Calculated properties

Task: estimate the optB86b-vdW result for the (110) surface of BeCdO2 [I-42d] (9.8 Å film).
Answer: theoretical min. direct gap 1.852 eV

Q: What does HSE06 give for the (100) face of tetragonal Ag1 Au1 H6 Rb2 [I4/mmm, tetragonal] (5.8-Å-thick slab)?
A: The theoretical min. direct gap is 4.077 eV.

Task: estimate the HSE06 result for the (010) face of monoclinic Si [P21/m, monoclinic] (H-terminated 5.8 Å slab).
Answer: theoretical min. direct gap 3.125 eV and surface energy referenced to the bulk and molecular H2 0.063 J/m2
Experiment gives bulk Si (Fd-3m) a smallest direct gap of 3.4 eV (298 K, at Γ).

Q: What does HSE06+D3 give for a 2D form of monoclinic Hf1 S3 Se1 Zr1 [C2/m, monoclinic] (3-layer)?
A: The theoretical min. direct gap is 1.581 eV.

Q: What does LDA give for the (110) face of cubic ordered Si0.5Sn0.5 [I213, cubic] (H-terminated 10.1 Å slab)?
A: The theoretical min. direct gap is 0.225 eV.

Task: estimate the LDA result for the (010) face of orthorhombic C2 Hf1 Si1 [Pmc21, orthorhombic] (18.6-Å-thick slab).
Answer: theoretical min. direct gap 0.253 eV

Task: estimate the HSE06+D3 result for a 2D form of monoclinic Hf1 S2 Se2 Zr1 [Cm, monoclinic] (3-layer).
Answer: theoretical min. direct gap 1.458 eV

Task: estimate the r2SCAN+D3(BJ) result for the (101) surface of ZnSe [P42/mnm] (10.4 Å film).
Answer: theoretical min. direct gap 2.462 eV
As measured, ZnSe (F-43m) has a band gap of 2.7 eV (p-type).

Q: What does HSE12s+SOC give for the (11-20) face of trigonal Ca2 Sr1 Te3 [P-3m1, trigonal] (13.6-Å-thick slab)?
A: The theoretical min. direct gap is 2.212 eV.

Q: What does r2SCAN+D3(BJ)+SOC give for the (11-20) face of trigonal Cs2 I3 K1 [P-3m1, trigonal] (10.5-Å-thick slab)?
A: The theoretical min. direct gap is 3.971 eV.

Task: estimate the HSE06 result for the (010) surface of CuNbO3 [P-1] (13.5 Å film).
Answer: theoretical min. direct gap 2.326 eV
Measurements on bulk CuNbO3 (C2/m) find a smallest direct gap of 2.09 eV (powder, diffuse reflectance).

Task: estimate the LDA result for the (010) surface of GeSi5 [P21/m] (5.8 Å film, hydrogen-capped).
Answer: theoretical min. direct gap 1.405 eV

Task: estimate the TASK result for monoclinic ordered ZrS1.75Se0.25 [Cm, monoclinic].
Answer: theoretical min. direct gap 1.690 eV

Q: What does PBEsol+D3(BJ) give for a 2D form of monoclinic S2 Sb4 Se1 Te3 [Cm, monoclinic] (layer number N = 1)?
A: The theoretical min. direct gap is 0.953 eV.

Task: estimate the PBEsol result for a sheet of WMo2S5Te [Cm] (1 layer).
Answer: theoretical min. direct gap 1.586 eV

Task: estimate the HSE06 result for a (010)-oriented film of Cd1 Hg1 Mg1 S3 (film thickness ca. 8 Å, Miller indices {100} in the underlying tetragonal lattice, Se substitution at the outermost S positions).
Answer: theoretical min. direct gap 2.134 eV

Q: What does HSE06 give for tetragonal ordered RbCl0.8I0.2 [I4/mmm, tetragonal]?
A: The theoretical min. direct gap is 5.090 eV.

Q: What does HSE06 give for the (110) face of monoclinic Ge1 O4 Ti1 [C2/m, monoclinic] (3.5-Å-thick slab)?
A: The theoretical min. direct gap is 4.768 eV.

Q: What does r2SCAN+D4 give for a 2D form of monoclinic S1 Sb2 Se1 Te1 [Cm, monoclinic] (2-layer)?
A: The theoretical min. direct gap is 0.500 eV.

Task: estimate the rMS-RPBEl result for a 2D form of monoclinic Ru1 Se2 [C2/m, monoclinic] (3-layer).
Answer: theoretical min. direct gap 0.701 eV

Q: What does PBEsol give for the (110) surface of Al2SbBi [I-42d] (13.3 Å film)?
A: The theoretical min. direct gap is 1.017 eV.

Task: estimate the TASK result for monoclinic Na1 P1 Se3 [C2/m, monoclinic].
Answer: theoretical min. direct gap 2.264 eV

Task: estimate the HSE06 result for Cs3NaTe4 [Immm].
Answer: theoretical min. direct gap 1.463 eV and directional harmonic mean hole mass ⟨1/m_h*⟩⁻¹ 0.992 m₀

Q: What does HSE06 give for the (100) face of tetragonal Ag1 As1 In2 Se2 [I-4m2, tetragonal] (4.3-Å-thick slab)?
A: The theoretical min. direct gap is 1.130 eV.

Task: estimate the LDA result for the (11-20) face of rhombohedral Bi1 In1 Te2 [R3m, rhombohedral] (8.8-Å-thick slab).
Answer: theoretical min. direct gap 0.905 eV

Task: estimate the PBEsol result for the (11-20) face of trigonal Ag1 Al1 Se2 [P3m1, trigonal] (7.4-Å-thick slab).
Answer: theoretical min. direct gap 1.954 eV
Experimentally, bulk Ag1 Al1 Se2 (I-42d) has a band gap of 2.55 eV.

Task: estimate the HSE06 result for a 2D form of monoclinic Cl2 O2 Pb2 Sr1 [C2/m, monoclinic] (3-layer).
Answer: theoretical min. direct gap 3.609 eV

Task: estimate the HISS result for orthorhombic Br3 Cl1 Pd1 Tl2 [Amm2, orthorhombic].
Answer: theoretical min. direct gap 3.027 eV

Task: estimate the HSE06 result for the (100) surface of LaBS3 [P21/m] (10.0 Å film).
Answer: theoretical min. direct gap 2.727 eV
When bulk LaBS3 (Pna21) is measured, the band gap is 3.18 eV.

Task: estimate the HSE06 result for the (010) face of monoclinic Bi1 Cu1 Se3 Sr1 [P21/m, monoclinic] (6.1-Å-thick slab).
Answer: theoretical min. direct gap 1.535 eV

Q: What does HSE06 give for the (010) face of orthorhombic Ir2 S3 [Pbcn, orthorhombic] (12.0-Å-thick slab)?
A: The theoretical min. direct gap is 0.929 eV.

Q: What does LDA give for a 2D form of rhombohedral As1 P1 [R-3m, rhombohedral] (layer number N = 1)?
A: The theoretical min. direct gap is 2.038 eV.
Measurements on bulk As1 P1 (alloy, Cmce) find a band gap of 0.23 eV (FTIR absorption).